MACE-MPA-0 (machine-learned potential) gives HfInSe (P4/nmm) an atomic volume of 21.9 Å³ per atom. r2SCAN meta-GGA gives intermetallic ScCuSn (P63mc) an atomic volume of 19.1 Å³ per atom. mBEEF gives ordered In0.5Al0.5Sb (P-4m2) ((001) biaxial strain, ε = -1%) an atomic volume of 31.7 Å³ per atom. PET-OMat-S (machine-learned potential) predicts that barium hafnium oxide (Ba4Hf3O10) (I4/mmm) has an atomic volume of 15.8 Å³ per atom. r2SCAN-L predicts that Zr2Cu2Si2AsP (P4mm) has an atomic volume of 15.8 Å³ per atom. r2SCAN meta-GGA predicts that CaSc2ZrO6 (R3) (at 7.5 GPa) has an atomic volume of 12.0 Å³ per atom. PET-OMat-S (machine-learned potential) gives intermetallic SrMgPdSn2 (F222) an atomic volume of 25.5 Å³ per atom. r2SCAN meta-GGA predicts that CdHg3Se2STe (Cm) has an atomic volume of 29.9 Å³ per atom. PET-OMat-S+D3(BJ) (machine-learned potential) gives B1 MgTe ((111) biaxial strain, ε = +3%) an atomic volume of 26.4 Å³ per atom. In experiments on unstrained MgTe (P63mc), the volume is 32.42 Å³/atom (diffraction). r2SCAN meta-GGA predicts that LaSO3Cl (P21/m) has an atomic volume of 22.7 Å³ per atom. DFT (PBEsol) gives Ba2V2Se2OF2 (I4/mmm) (uniaxial strain ε = -0.75% along [100]) (remark: not the ground state; doubtful) an atomic volume of 17.8 Å³ per atom. HISS+SOC predicts that GaAl3AsP3 (P3m1) has an atomic volume of 20.8 Å³ per atom. GFN1-xTB (tight binding) predicts that Si4CGe3 (Amm2) (at 3 GPa) has an atomic volume of 19.5 Å³ per atom. SevenNet-0 (machine-learned potential) gives BaSWO6 (P3) (remark: doubtful: it relaxed to a cell whose proportions differ from the given one's by over 8%) an atomic volume of 16.3 Å³ per atom. HSE06 hybrid DFT predicts that potassium lanthanum selenide (KLaSe2) (R-3m) has an atomic volume of 32.5 Å³ per atom. HSE06 hybrid DFT predicts that lanthanum lutetium sulfide (LaLuS2) (R-3m) has an atomic volume of 22.2 Å³ per atom. rVV10 predicts that ordered ReS1.5Te0.5 (Pm) has an atomic volume of 20.5 Å³ per atom. DFT (PBEsol) gives CdSe (P3121) (remark: doubtful) an atomic volume of 25.0 Å³ per atom. When CdSe (P63mc) is measured, the volume is 28.05 Å³/atom (diffraction). HSE06 hybrid DFT predicts that Na2GeN2 (I4/mmm) ((100) biaxial strain, ε = +0.75%) has an atomic volume of 16.7 Å³ per atom. OFR2 predicts that In3Al2P2As3 (R3m) has an atomic volume of 24.8 Å³ per atom. DFT-LDA predicts that platinum palladium arsenide (PtPd5As) (P4/mmm) has an atomic volume of 15.0 Å³ per atom. BEEF-vdW gives rhenium boride (ReB2) (R-3m) ((10-10) biaxial strain, ε = -0.8%) an atomic volume of 8.9 Å³ per atom. As measured, unstrained ReB2 (P63/mmc) has a volume of 9.08 Å³/atom (diffraction). HSE06 hybrid DFT gives In4PAsSb2 (R3m) (at 0.5 GPa) an atomic volume of 30.7 Å³ per atom. GFN1-xTB (tight binding) gives In7PAs6 (R3m) (at 4 GPa) an atomic volume of 26.2 Å³ per atom.